Simulation summary

beta-PtO2 (Pnnm)
functional: HSE12
calculated Eg (direct): 2.794 eV

(010)-oriented ordered In₀.₇₅Ga₀.₂₅P₀.₂₅As₀.₇₅ surface (#8), 6.3 Å slab
functional: GW (G0W0 from PBEsol)
calculated Eg (direct): 1.673 eV

(101̄0)-oriented Ca1 O3 Sr2 surface (#164), 12.3 Å slab
functional: HSE06 hybrid DFT
calculated Eg (direct): 2.359 eV

Mg1 Na2 Se4 Sn1 (#82)
functional: DFT (PBEsol)
calculated Eg (direct): 1.653 eV

(010)-oriented Au2 Se4 Si1 Sr1 surface (#23), 19.3 Å slab
functional: DFT (PBEsol)
calculated Eg (direct): 0.794 eV

HfSeTe (Cm), sheet, 2 layers
functional: HSEsol
calculated Eg (direct): 0.358 eV

Cd1 Pb1 S4 Sn2 (#6), two-dimensional (2D) nanosheet, 1 ML
functional: HISS
calculated Eg (direct): 1.153 eV
harmonic average of the effective mass of holes over crystal directions: 0.273 mₑ

Ca2CdO3 (Immm), (001) surface, 20.0 Å film
functional: OFR2
calculated Eg (direct): 1.488 eV

RbKNaSb (P-3m1), (10-10) surface, 4.9 Å film
functional: HSE06 hybrid DFT
calculated Eg (direct): 0.683 eV

InSbSe3 (Cmc21)
functional: GW (G0W0 from PBEsol)
calculated Eg (direct): 1.389 eV
observed: InSbSe3 (Pnma): band gap = 0.92 eV (optical measurement)

(100)-oriented Br1 H1 K2 O1 surface (#11), 19.0 Å slab
functional: HISS+SOC
calculated Eg (direct): 5.432 eV

Ca1 Cl2 O4 (#68)
functional: DFT-LDA
calculated Eg (direct): 2.716 eV

C1 S1 Y2 (#194)
functional: HSE06 hybrid DFT
calculated Eg (direct): 0.977 eV

(112̄0)-oriented Au1 Co1 S2 surface (#194), 8.3 Å slab
functional: r2SCAN meta-GGA
calculated Eg (direct): 0.177 eV

(112̄0)-oriented Cs2 Hg1 K2 Sb2 surface (#166), 6.1 Å slab
functional: HISS
calculated Eg (direct): 1.266 eV

ordered W₀.₅Mo₀.₅S₁.₅Se₀.₅ (#12), two-dimensional (2D) nanosheet, 2-layer slab
functional: vdW-DF-cx
calculated Eg (direct): 1.507 eV

BeP₂ (beryllium diphosphide) (#15)
functional: WC
calculated Eg (direct): 0.852 eV

(112̄0)-oriented Ga3 N2 P1 surface (#156), 5.1 Å slab
functional: DFT (PBEsol)
calculated Eg (direct): 0.999 eV

RbScO2, (110) film, about 10 Å thick (on the ordered crystal's own axes), with K for the outermost Rb
functional: HSE06 hybrid DFT
calculated Eg (direct): 4.063 eV

(100)-oriented ordered Ba₀.₅Ca₀.₅Te₂ surface (#125), 3.4 Å slab
functional: DFT (PBEsol)
calculated Eg (direct): 0.864 eV

W2MoS4Te2 (Cm), sheet, 2 layers
functional: HSE12s
calculated Eg (direct): 0.868 eV

(112̄0)-oriented Ag2 Ca1 Se2 surface (#164), 6.4 Å slab
functional: HSE06 hybrid DFT
calculated Eg (direct): 1.825 eV

(100)-oriented ordered MgSn₀.₅Si₀.₅P₂ surface (#82), 5.8 Å slab
functional: r2SCAN meta-GGA
calculated Eg (direct): 1.410 eV

Ca4PbTe5 (I4/mmm), (100) surface, 9.0 Å film
functional: HSE06 hybrid DFT
calculated Eg (direct): 1.903 eV

Bi₂Te₃ (bismuth telluride) (#160), two-dimensional (2D) nanosheet, 3-layer slab
functional: HSE06+D3
calculated Eg (direct): 0.904 eV
harmonic average of the effective mass of holes over crystal directions: 4.166 mₑ
observed: bulk Bi2Te3 (R-3m): smallest direct gap = 0.18 eV

As1 B5 P2 Sb2 (#44)
functional: HSE06 hybrid DFT
calculated Eg (direct): 1.158 eV
harmonic average of the effective mass of holes over crystal directions: 0.242 mₑ

Bi2 F12 Zn1 (#2)
functional: r2SCAN+D3(BJ)+SOC
calculated Eg (direct): 2.849 eV

BaAgBiSe3 (P21/m), (010) surface, 4.3 Å film
functional: r2SCAN meta-GGA
calculated Eg (direct): 2.009 eV

(101̄0)-oriented Ag1 Cs2 I6 La1 surface (#164), 14.5 Å slab
functional: HSE06 hybrid DFT
calculated Eg (direct): 3.612 eV

(010)-oriented ordered CdS₀.₇₅Se₀.₂₅ surface (#31), 14.4 Å slab
functional: HISS
calculated Eg (direct): 2.541 eV

RaCd2As2 (P-3m1), (11-20) surface, 6.8 Å film
functional: TM
calculated Eg (direct): 0.286 eV

(112̄0)-oriented Cl2 H1 Rb3 surface (#164), 9.0 Å slab
functional: r2SCAN meta-GGA
calculated Eg (direct): 3.314 eV